1. Pb₃LaSe₄ (Cmmm): r2SCAN DOS within ~0.2 eV of E_F 0.370 states/eV per atom
2. HfRh₄In₂Si (P4/mmm), +1% biaxial strain in the (001) plane: PET-OMat-S (machine-learned potential) cell volume per atom 16.1 A^3/atom
3. Cu2MoTe4 (I-42m): rev-vdW-DF2 B_0 27 GPa
4. In₅AlN₃P₃ (P3m1): r2SCAN E_f -0.21 eV atom⁻¹
5. LaGdO₃ (P2/c): HSE06 magnetic moment per atom 1.40 μB per atom
6. V₂AlC MAX phase, +2.25% biaxial strain in the (10-10) plane: LAK theoretical E_gap 0.00 eV; vs experiment: unstrained V2AlC (MAX phase, P63/mmc): band gap 0 eV (a metal, no gap)
7. C4H12Br4FeP (F-43m), +2% biaxial strain in the (001) plane: TASK maximum spin magnetic moment on a single atom 3.994 Bohr magnetons
8. Sb₄Te₃ (R-3m), -3% uniaxial strain along [11-20]: LDA (remark: doubtful: it relaxed to a cell whose proportions differ from the given one's by over 8%) cell volume per atom 30.6 A^3/atom
9. La₄Ga₃Sn (Pmm2): vdW-DF-C09 DOS within ~0.2 eV of E_F 1.033 states/eV per atom
10. Ni₄Sn₃Sb (Pmm2): r2SCAN theoretical E_gap 0.00 eV
11. Ga₂B₄N₅As (P3m1), on the lattice of Ga2B4N5P: rVV10 theoretical E_gap 0.00 eV
12. C₂₆H₁₈N₄Ni (Cmc2₁), at 3 GPa: LDA electron effective mass m* 1.98 m₀
13. UCo₅Si₃ (P4/mmm): HSE03 theoretical E_gap 0.00 eV
14. Ni₆CoSi₇ (P4/mmm): HSE06 theoretical E_gap 0.00 eV
15. V₃Ag (Pm-3m), at 2.5 GPa: r2SCAN theoretical E_gap 0.00 eV
16. GeSe (F-43m): HSE06 theoretical E_gap 0.00 eV; vs experiment: GeSe (Pnma): band gap 1.08 eV (powder, optical reflectance)
17. N-Nb₂O₅ (C2/m), -3.6% biaxial strain in the (001) plane, other dimensions held: LDA theoretical smallest valence-to-conduction band gap at the same k-point 2.163 eV; vs experiment: unstrained Nb2O5 (orthorhombic, Pbam): band gap 3.5 eV
18. La₂FeAlS₆ (Fm-3m): PBEsol crystallographic density D_x 4.858 g/cc, mean NN distance 2.444 Å, a 9.110 Å, mean S-site bond distance (CN = 2) 2.278 Å
19. FeSi-type CrSi, +1.5% biaxial strain in the (111) plane: PBEsol (remark: doubtful: the average over energy may be far from the value at the Fermi level itself, and can even change the other way) DOS within ~0.2 eV of E_F 1.081 states/eV per atom
20. HfZr₂TiTe₈ (P2/m), at 4 GPa: LDA DOS within ~0.4 eV of E_F 0.399 states/eV per atom
21. Ni₂Pd₄Ge₃ (Amm2), +2% biaxial strain in the (001) plane, other dimensions held: SG4 DOS within ~0.2 eV of E_F 0.341 states/eV per atom
22. In₂Ge₂Te₇ (Fd-3m): r2SCAN cell volume per atom 32.1 A^3/atom
23. Sc₃Pd (Cmcm): PET-OMat-S (machine-learned potential) E_f -0.45 eV atom⁻¹
24. HfZrSn₂S₈ (C2/m), +1.2% biaxial strain in the (001) plane: PBEsol (remark: doubtful: the gap is so narrow that the bands may be inverted) electron effective mass m* 0.17 m₀